First-principles data

At the DFT (LDA) level, monoclinic C4H8N2O4 in C2/m (at a pressure of 4 GPa) shows a mean atomic volume of 7.6 Å³/atom. As measured, C4H8N2O4 (C2/m) at ambient pressure has a volume of 9.35 Å³/atom (diffraction).
At the DFT (r2SCAN) level, monoclinic Y3Cu2Pd2Ga4 in Cm shows a mean atomic volume of 18.4 Å³/atom.
According to rev-vdW-DF2, FeNiTe in P-3m1 has a mean atomic volume of 17.6 Å³/atom.
According to DFT-PBEsol, Au3CuIn2 in P3m1 has a mean atomic volume of 18.1 Å³/atom.
According to DFT (r2SCAN), NiAs-type niobium monosulfide in P6_3/mmc (at a pressure of 5 GPa) has a mean atomic volume of 15.2 Å³/atom. As measured, NbS (P63/mmc) at ambient pressure has a volume of 15.42 Å³/atom (diffraction).
At the rev-vdW-DF2 level, WNb3S4Se2Te2 in P3m1 shows a mean atomic volume of 21.2 Å³/atom.
According to DFT-PBEsol, trigonal Ca3ZnTaNbO9 in P3m1 has a mean atomic volume of 12.6 Å³/atom.
According to PET-OMAD-S (machine-learned potential), ScAuIn5 in P4/mmm (-3% uniaxial strain along [001]) has a mean atomic volume of 22.8 Å³/atom.
At the DFT-PBEsol level, MnPd2Co3 in C2/m shows a mean atomic volume of 12.3 Å³/atom.
According to r²SCAN+D3(BJ), trigonal ZrTi2Se6 in P-31m has a mean atomic volume of 23.1 Å³/atom.
At the PET-OMat-S (machine-learned potential) level, orthorhombic Fe5Ni6Al in Immm shows a mean atomic volume of 11.3 Å³/atom.
At the HSE06+D3 level, hexagonal krypton in P6_3/mmc shows a mean atomic volume of 55.6 Å³/atom.
At the MACE-MPA-0+D3(BJ) (machine-learned potential) level, monoclinic AlGa3Te3Se in Cm (+1% (001) biaxial strain) shows a mean atomic volume of 28.3 Å³/atom.
According to r²SCAN+D3(BJ), rhombohedral thallium(I) oxide in R-3m (-0.75% [11-20] uniaxial strain) has a mean atomic volume of 22.8 Å³/atom. When unstrained Tl2O (R-3m) is measured, the volume is 22.51 Å³/atom (diffraction).
According to DFT-PBEsol, orthorhombic TiVCr in Imma has a mean atomic volume of 13.7 Å³/atom.
At the DFT (r2SCAN) level, tetragonal lanthanum diantimonide in P4/nmm shows a mean atomic volume of 30.8 Å³/atom.
According to PET-OMat-S (machine-learned potential), monoclinic Sc3Se2S2 in C2/m (-1% [010] uniaxial strain) has a mean atomic volume of 22.3 Å³/atom.
At the r²SCAN+rVV10 level, monoclinic Zr2SSe3 in Pm shows a mean atomic volume of 25.0 Å³/atom.
According to DFT-PBEsol, tetragonal MnCu4Al5 in P4/mmm (-0.75% (100) biaxial strain) has a mean atomic volume of 12.7 Å³/atom.
At the DFT (r2SCAN) level, MgLa2CrO6 in R-3 (-0.8% biaxial strain in the (0001) plane) shows a mean atomic volume of 11.6 Å³/atom.
According to DFT-PBEsol, orthorhombic YSc3Pd8Cu4 in Immm (-0.75% [001] uniaxial strain) has a mean atomic volume of 15.2 Å³/atom.
According to DFT-PBEsol, rock-salt titanium carbide (+0.5% [110] uniaxial strain) has a mean atomic volume of 9.9 Å³/atom. As measured, unstrained TiC (Fm-3m) has a volume of 10.13 Å³/atom (diffraction).
At the MS1 level, monoclinic CmS2 in P2_1/m shows a mean atomic volume of 20.4 Å³/atom.
At the DFT-PBEsol level, MgCdS2 in P4/mmm shows a mean atomic volume of 18.7 Å³/atom.
According to r²SCAN+rVV10, Sc6CuAuAl4 in I4/mmm has a mean atomic volume of 18.8 Å³/atom.
According to DFT (LDA), orthorhombic MnCo2B4 in Immm (90° spin-spiral state) has a mean atomic volume of 7.3 Å³/atom.
According to DFT-PBEsol, trigonal K3BiAs6Se12 in P-3 (+2% [1-100] uniaxial strain) has a mean atomic volume of 28.1 Å³/atom.
According to DFT-PBEsol, Mg5ZrTa3 in C2/m (C2/m order with 43% unlike pairs) has a mean atomic volume of 20.2 Å³/atom.
According to DFT-PBEsol, cubic Sc4Ir3RhPt4Zn4 in P-43m has a mean atomic volume of 15.0 Å³/atom.
According to PET-MAD-S 1.6 (machine-learned potential), Ag3Ru4 in R-3m (-2% biaxial strain in the (0001) plane) has a mean atomic volume of 14.6 Å³/atom.
According to r²SCAN+D3(BJ), trigonal Ca2Al2Te5 in P-3m1 has a mean atomic volume of 32.7 Å³/atom.
According to PET-MAD-S 1.6+D3(BJ) (machine-learned potential), GaBN2 in P-6m2 has a mean atomic volume of 12.8 Å³/atom.